{"formula": "cubic Co4 Mo1 Nb1", "sg": "F4̄3m, cubic", "xc": "DFT (LDA)", "density of states N(E) averaged over approximately EF ± 0.2 eV [states/eV per atom]": 1.793}
{"formula": "monoclinic ordered Sc₀.₂₅In₀.₅Ga₀.₂₅N", "sg": "Cm, monoclinic", "xc": "DFT-HSE06", "calculated band-gap energy [eV]": 2.10}
{"formula": "hexagonal Al1 Lu2 O6 Sc1", "sg": "P6̄m2, hexagonal", "xc": "DFT-PBE", "electron band mass [mₑ]": 0.88}
{"formula": "trigonal Cu2 F1 I1", "sg": "P3m1, trigonal", "xc": "SevenNet-0 (machine-learned potential)", "remark": "doubtful: it relaxed to a cell whose proportions differ from the given one's by over 8%", "E_f [eV atom⁻¹]": -0.52}
{"formula": "antiperovskite CdCNi3", "sg": "Pm-3m", "xc": "DFT (LDA)", "average volume per atom [Å³/atom]": 10.8}
{"formula": "rhombohedral Fe1 Na1 O6 Y2", "sg": "R3̄, rhombohedral", "case": "-1.5% uniaxial strain along [0001]", "xc": "DFT (LDA)", "magnetic moment per atom [μ_B/atom]": 0.30}
{"formula": "tetragonal ordered Ba₀.₅Ca₀.₅WS₃", "sg": "P4/mmm, tetragonal", "xc": "MS2", "remark": "doubtful", "density of states N(E) averaged over approximately EF ± 0.2 eV [states/eV per atom]": 0.314}
{"formula": "rhombohedral N5 Ta1 W4", "sg": "R3̄m, rhombohedral", "case": "at 8 GPa", "xc": "DFT-PBE", "density of states N(E) averaged over approximately EF ± 0.2 eV [states/eV per atom]": 0.636}
{"formula": "NdZnSbO", "sg": "P4/nmm", "case": "-0.75% biaxial strain in the (001) plane", "xc": "DFT (LDA)", "average volume per atom [Å³/atom]": 19.0}
{"formula": "hexagonal Ga1 Ge1 Li1", "sg": "P6₃mc, hexagonal", "case": "+2% biaxial strain in the (0001) plane", "xc": "rSCAN", "average volume per atom [Å³/atom]": 17.8, "measured": "unstrained Ga1 Ge1 Li1 (P63mc): volume 17.07 Å³/atom (diffraction)"}
{"formula": "orthorhombic Pb2 Se1 Sn1 Te2", "sg": "Imm2, orthorhombic", "case": "+0.8% biaxial strain in the (010) plane", "xc": "DFT-r2SCAN", "unit cell dimension a [Å]": 4.527, "unit-cell parameter b [Å]": 6.363, "unit-cell edge length c [Å]": 13.72, "mass per unit volume [g/cm^3]": 7.290, "⟨dNN⟩ [Å]": 3.072, "shortest bond length from Sn to its first coordination sphere [Å]": 3.084}
{"formula": "rhombohedral ordered Sc₀.₅Ga₀.₅N", "sg": "R3̄m, rhombohedral", "xc": "HSEsol+SOC", "calculated direct gap Eg,dir [eV]": 4.176}
{"formula": "trigonal ordered MoS₀.₂₅SeTe₀.₇₅", "sg": "P3m1, trigonal", "xc": "PBE+D3(BJ)", "average volume per atom [Å³/atom]": 21.0}
{"formula": "BiCuSeO", "sg": "P4/nmm", "case": "+0.8% uniaxial strain along [100]", "xc": "PET-MAD-S 1.6 (machine-learned potential)", "average volume per atom [Å³/atom]": 17.4}
{"formula": "orthorhombic ordered Zr₀.₅Ti₀.₅Ge", "sg": "Pmma, orthorhombic", "xc": "DFT-PBEsol", "E_f [eV atom⁻¹]": -0.60}
{"formula": "monoclinic ordered In₀.₂₅Ga₀.₇₅As₀.₇₅Sb₀.₂₅", "sg": "Cm, monoclinic", "case": "+1.5% uniaxial strain along [001]", "xc": "DFT (LDA)", "average volume per atom [Å³/atom]": 25.4}
{"formula": "cubic S2 Zr1", "sg": "Fm3̄m, cubic", "xc": "DFT (LDA)", "density of states N(E) averaged over approximately EF ± 0.2 eV [states/eV per atom]": 0.216, "mean Fermi velocity ⟨vF⟩ [10⁵ m/s]": 3.110}
{"formula": "orthorhombic O4 Sn1 V1", "sg": "Cmmm, orthorhombic", "case": "+3.6% shear strain between [100] and [001]", "xc": "PET-OMat-S (machine-learned potential)", "energy relative to the unstrained structure [meV atom⁻¹]": 5.472, "shear component of the stress tensor [GPa]": 4.303}
{"formula": "trigonal C2 Si1 Zr1", "sg": "P3m1, trigonal", "xc": "DFT-PBE", "mass per unit volume [g/cm^3]": 4.426, "⟨dNN⟩ [Å]": 2.005, "unit cell dimension a [Å]": 3.323, "unit-cell edge length c [Å]": 16.88, "average Zr-site bond length (4 nearest neighbors) [Å]": 2.150}
{"formula": "tetragonal Nb1 O6 Pb2 Ti1", "sg": "P4/mmm, tetragonal", "xc": "rev-vdW-DF2", "average volume per atom [Å³/atom]": 13.2}
{"formula": "trigonal ordered GaTe₀.₂₅Se₀.₇₅", "sg": "P3m1, trigonal", "case": "+2.4% uniaxial strain along [11-20]", "xc": "PBE+D3(BJ)", "directionally averaged hole effective mass (harmonic mean) [mₑ]": 0.116, "energy relative to the unstrained structure [meV atom⁻¹]": 3.298, "uniaxial stress (tension positive) [GPa]": 1.757}
{"formula": "rhombohedral Fe1 Pd1", "sg": "R3̄m, rhombohedral", "xc": "MACE-MPA-0 (machine-learned potential)", "average volume per atom [Å³/atom]": 14.1}
{"formula": "SiGe", "sg": "P63/mmc", "xc": "DFT-r2SCAN", "density of states N(E) averaged over approximately EF ± 0.2 eV [states/eV per atom]": 0.323, "mean Fermi velocity ⟨vF⟩ [10⁵ m/s]": 12.23, "energy relative to zinc blende [meV atom⁻¹]": 439.5}
{"formula": "orthorhombic Co1 Fe2 Ni1", "sg": "Pmmm, orthorhombic", "xc": "DFT (LDA)", "remark": "doubtful", "average volume per atom [Å³/atom]": 10.0}
{"formula": "monoclinic C2 N2 Nb1 Ti5", "sg": "C2, monoclinic", "case": "-1% biaxial strain in the (001) plane", "xc": "GFN1-xTB (tight binding)", "energy relative to the unstrained structure [meV atom⁻¹]": 2.461, "average of the two in-plane principal stresses (tension taken as positive) [GPa]": -3.647}
{"formula": "cubic Li2 S1", "sg": "Fm3̄m, cubic", "case": "on the lattice of Li2Se", "xc": "DFT-PBE", "calculated direct gap Eg,dir [eV]": 3.509}
{"formula": "cubic S2 Ta1", "sg": "Pa3̄, cubic", "xc": "DFT (LDA)", "average volume per atom [Å³/atom]": 17.7, "measured": "S2 Ta1 (Fmm2): volume 35.06 Å³/atom (diffraction)"}
{"formula": "SnSi7C8", "sg": "P3m1", "case": "+1.5% shear strain between [0001] and [1-100]", "xc": "HSE06@PBE", "calculated band-gap energy [eV]": 1.70}
{"formula": "rhombohedral Ge1 Si6", "sg": "R3m, rhombohedral", "case": "-1% biaxial strain in the (0001) plane", "xc": "DFT-PBEsol", "unit cell dimension a [Å]": 3.827, "unit-cell edge length c [Å]": 66.51, "mass per unit volume [g/cm^3]": 2.847, "⟨dNN⟩ [Å]": 2.349, "shortest bond length from Ge to its first coordination sphere [Å]": 2.363, "longest Ge–neighbour distance in the first coordination sphere [Å]": 2.397}
{"formula": "rhombohedral C5 Ti4 W1", "sg": "R3̄m, rhombohedral", "xc": "DFT-PBEsol", "density of states N(E) averaged over approximately EF ± 0.2 eV [states/eV per atom]": 0.245}
{"formula": "Si4CSn3", "sg": "Pm", "case": "+1% uniaxial strain along [010]", "xc": "DFT-r2SCAN", "unit cell dimension a [Å]": 5.634, "unit-cell parameter b [Å]": 3.908, "unit-cell edge length c [Å]": 8.021, "mass per unit volume [g/cm^3]": 4.518, "⟨dNN⟩ [Å]": 2.242, "shortest bond length from Sn to its first coordination sphere [Å]": 2.273}
{"formula": "monoclinic Gd2 Ni1 O6 Ru1", "sg": "P2₁/c, monoclinic", "xc": "PBE+U", "average volume per atom [Å³/atom]": 11.9}